First-principles data

Compound; Space group; Case; Theory; Calculated bandgap energy [eV]; experimental value
cubic PtGe; F-43m; at 4 GPa; PW91; 0.00; PtGe (Pnma) at ambient pressure: band gap 0 eV (a metal, no gap)